Calculated properties

According to DFT (PBEsol), Li2AuSn (F-43m) has a B0 of 66 GPa.
At the r2SCAN+rVV10 level, Sr3NdGe4O12 (P4/mmm) shows a B0 of 184 GPa.
According to r2SCAN meta-GGA, LaMg2TaN4 (P3121, trigonal) has a B0 of 108 GPa.
According to r2SCAN meta-GGA, LiRu2Ir2Pd (P4/mmm) has a B0 of 126 GPa.
At the r2SCAN meta-GGA level, HfO2 (hafnium dioxide) (Pbca, orthorhombic) shows a B0 of 200 GPa. In the lab, it shows a bulk modulus of 220 GPa (at room temperature, by x-ray diffraction under pressure).
At the r2SCAN+rVV10 level, SnS (R3m) shows a B0 of 39 GPa. Measurements on SnS (alpha) find a bulk modulus of 36.6 GPa.
According to r2SCAN meta-GGA, CaBe3TeO7 (P63mc, hexagonal) has a B0 of 150 GPa.
At the r2SCAN+rVV10 level, Ba3Ag2Si2Te8 (I-42d) shows a B0 of 32 GPa.
According to r2SCAN meta-GGA, ε1-copper germanide (Pmmn, orthorhombic) has a B0 of 144 GPa.
According to r2SCAN meta-GGA, Se3S (P3121, trigonal) has a B0 of 13 GPa.
According to r2SCAN+U, K2CuO2 (Immm, orthorhombic) has a B0 of 62 GPa.
According to DFT (PBEsol), Nb4ZnGa9 (Cmmm, orthorhombic) has a B0 of 123 GPa.